Computed values

According to GW (G0W0 from HSE06), MgB2GeN4 (I-42m, No. 121) has a calculated smallest valence-to-conduction band gap at the same k-point of 4.901 eV.
At the r2SCANh level, zinc-blende Si0.5Ge0.5 (under +2.4% shear between [001] and [110]) shows a calculated smallest valence-to-conduction band gap at the same k-point of 2.533 eV, an elastic strain energy of 2.998 meV per atom and a shear stress component of 1.893 GPa.
According to GGA-PBEsol, beta-TeO3 (uniaxially strained by +1.6% along [0001], zero transverse strain) has a calculated smallest valence-to-conduction band gap at the same k-point of 1.105 eV.
At the HSE level, HgZn4SSe4 (R3m) (+1% biaxial strain in the (10-10) plane) shows a calculated smallest valence-to-conduction band gap at the same k-point of 1.090 eV, an elastic strain energy of 1.568 meV per atom and an average in-plane stress (σxx + σyy)/2 (tensile > 0) of 1.053 GPa.
According to HSE, B3N2P (I-4m2, No. 119) (at 10 GPa) has a calculated smallest valence-to-conduction band gap at the same k-point of 2.652 eV.
According to LDA, Zn6TiO8 (Fm-3m, No. 225) (+1.5% [111] uniaxial strain) has a calculated smallest valence-to-conduction band gap at the same k-point of 1.407 eV.
According to HSE, Tl2AsF5 (I4mm) has a calculated smallest valence-to-conduction band gap at the same k-point of 4.856 eV.
At the HLE16 level, Pb3Zn2Te5 (C2/m, No. 12) shows a calculated smallest valence-to-conduction band gap at the same k-point of 0.953 eV.
At the HSE level, CdSe (Fm-3m, No. 225) (remark: doubtful) shows a calculated smallest valence-to-conduction band gap at the same k-point of 2.001 eV. As measured, CdSe (hexagonal, P63mc) has a band gap of 1.8 eV.
According to PBE0, Sc3In2Al2N7 (R-3m, No. 166) has a calculated smallest valence-to-conduction band gap at the same k-point of 3.035 eV, a GH of 145.8 GPa, a Young's modulus E in the Hill approximation of 359.2 GPa, an elastic stiffness constant C11 of 433.4 GPa, an elastic stiffness constant C12 of 136.3 GPa and an elastic stiffness constant C13 of 96.73 GPa.
According to LAK, Y2ScGaN4 (R3m) (on the lattice of Y2ScInN4) has a calculated smallest valence-to-conduction band gap at the same k-point of 2.030 eV.
At the r2SCAN+D4 level, LiHSe (Ama2, No. 40) shows a calculated smallest valence-to-conduction band gap at the same k-point of 3.152 eV.
According to DD-r2SCANH, ordered Mg0.25Zn0.75Se0.75Te0.25 (P3m1, No. 156) (biaxially strained by -0.5% in the (11-20) plane) has a calculated smallest valence-to-conduction band gap at the same k-point of 1.958 eV.
According to SCAN, wurtsalt ZnZrN2 (P3m1, No. 156) has a calculated smallest valence-to-conduction band gap at the same k-point of 3.106 eV.
According to HSE, rutile-type SiO2 (-2% [100] uniaxial strain) has a calculated smallest valence-to-conduction band gap at the same k-point of 7.782 eV. Experimentally, unstrained SiO2 (P42/mnm) has an optical gap of 8.75 eV (single crystal, 290 K, optical absorption threshold).
According to HISS+SOC, PoO2 (Fm-3m, No. 225) (biaxially strained by +2% in the (001) plane) has a calculated smallest valence-to-conduction band gap at the same k-point of 4.016 eV, an elastic strain energy of 13.87 meV per atom and an average in-plane stress (σxx + σyy)/2 (tensile > 0) of 8.210 GPa.
According to DD-r2SCANH, Cu2ZnSiS4 (Pc) (+1.2% biaxial strain in the (100) plane) has a calculated smallest valence-to-conduction band gap at the same k-point of 3.211 eV. Experiment gives unstrained Cu2ZnSiS4 (wurtz-stannite, Pmn21) a smallest direct gap of 3.32 eV (300 K).
According to M06-2X, CdSnSiO5 (C2/c) (at 8 GPa) has a calculated smallest valence-to-conduction band gap at the same k-point of 8.094 eV.
According to HSE, Y2SSe2 (C2/m, No. 12) (at the lattice parameters of Sc2SSe2) has a calculated smallest valence-to-conduction band gap at the same k-point of 1.984 eV.
At the HSE level, KHTe (P21/m, No. 11) shows a calculated smallest valence-to-conduction band gap at the same k-point of 3.382 eV and a harmonic mean of the directional hole effective masses of 0.776 m₀.
At the HSE level, GeSi2 (P3m1, No. 156) shows a calculated smallest valence-to-conduction band gap at the same k-point of 1.641 eV.
At the PBE0 level, thortveitite-type Sc2Ge2O7 shows a calculated smallest valence-to-conduction band gap at the same k-point of 7.107 eV.
At the TPSS level, BeS (P42/mnm, No. 136) (-0.5% [001] uniaxial strain) shows a calculated smallest valence-to-conduction band gap at the same k-point of 4.185 eV.
According to HSE, CdSnO3 (P21/m) (-0.75% uniaxial strain along [010]) has a calculated smallest valence-to-conduction band gap at the same k-point of 2.440 eV. In the lab, unstrained CdSnO3 (Pnma) shows an optical gap of 3.0 eV (at an unstated temperature).
According to GGA-PBEsol, RbSrCO3F (P-6m2, No. 187) has a calculated smallest valence-to-conduction band gap at the same k-point of 4.219 eV.
At the r²SCAN level, ordered CaCd0.5Zn0.5Se2 (Amm2, No. 38) shows a calculated smallest valence-to-conduction band gap at the same k-point of 2.102 eV.
At the r2SCAN+rVV10 level, CaClI (C2/m, No. 12) shows a calculated smallest valence-to-conduction band gap at the same k-point of 4.622 eV.
At the DD-r2SCANH level, ZnS (P3m1) (+2% biaxial strain in the (10-10) plane, other dimensions held) shows a calculated smallest valence-to-conduction band gap at the same k-point of 3.654 eV. Experiment gives unstrained ZnS (β, F-43m) a band gap of 3.6 eV (0 K).
According to B1WC, LiHfPtGa (F-43m, No. 216) has a calculated smallest valence-to-conduction band gap at the same k-point of 2.835 eV.
According to TASK, Na2TiTeO6 (R-3, No. 148) has a calculated smallest valence-to-conduction band gap at the same k-point of 3.030 eV.
At the DD-r2SCANH level, CsPbGaCl6 (P312, No. 149) shows a calculated smallest valence-to-conduction band gap at the same k-point of 6.646 eV.
According to HSE, ordered Cd0.25Zn0.75O (P-4m2, No. 115) (at the lattice parameters of MgZn3O4) has a calculated smallest valence-to-conduction band gap at the same k-point of 1.760 eV. Experimentally, Cd0.25Zn0.75O (alloy, P63mc) has a band gap of 2.46 eV (film, near-band-edge luminescence).